Computed values

[RPBE] cubic perovskite KMgF3 (space group Pm-3m, #221), +3.6% biaxial strain in the (001) plane, other dimensions held: theoretical band gap = 6.8 eV
[HSE] cubic perovskite PbSnO3 (space group Pm-3m, #221): theoretical band gap = 3.1 eV; vs experimental value: PbSnO3 (Fd-3m): band gap = 2.8 eV (powder, UV-vis diffuse reflectance)
[BLYP] PdNi3 (space group Pmmm, #47): theoretical band gap = 0.0 eV
[PBE+SOC] CsNaH2 (space group R-3m): theoretical band gap = 2.1 eV
[GLLB-SC] YGaAl2N4 (space group P3m1, #156), -2% uniaxial strain along [0001]: theoretical band gap = 3.6 eV
[r²SCAN] Ti4Ta2CN (space group P-3m1, #164): theoretical band gap = 0.0 eV
[r²SCAN+rVV10] CoNiSi2 (space group Pmn21, #31), +2.25% shear strain between [001] and [010]: theoretical band gap = 0.0 eV
[GGA-PBE] IrAl5 (space group R-3c): theoretical band gap = 0.0 eV
[GGA-PBE] AlZr2NbO8 (space group I-4, #82), -3% uniaxial strain along [001], other dimensions held: theoretical band gap = 2.8 eV
[PBE+D3(BJ)] KPb2PCl2 (space group P-6m2), at 4 GPa (remark: doubtful: so small a gap may close between the k-points): theoretical band gap = 0.1 eV
[vdW-DF] tetragonal AgI (space group P4/nmm, #129): theoretical band gap = 1.6 eV; vs experimental value: AgI (wurtzite, P63mc): band gap = 2.8 eV (300 K)
[B3LYP] ScAsSe2Te (space group R3m, #160): theoretical band gap = 1.0 eV
[HSE06@PBE] ZrGe2SiO8 (space group C2, #5), -3% biaxial strain in the (001) plane: theoretical band gap = 6.3 eV
[PW91] TlAlPAs (space group Pmm2, #25): theoretical band gap = 0.0 eV
[GGA-PBE] TaNbRh6 (space group P4/mmm, #123): theoretical band gap = 0.0 eV
[r²SCAN] Ga5AlN6 (space group Cm): theoretical band gap = 2.7 eV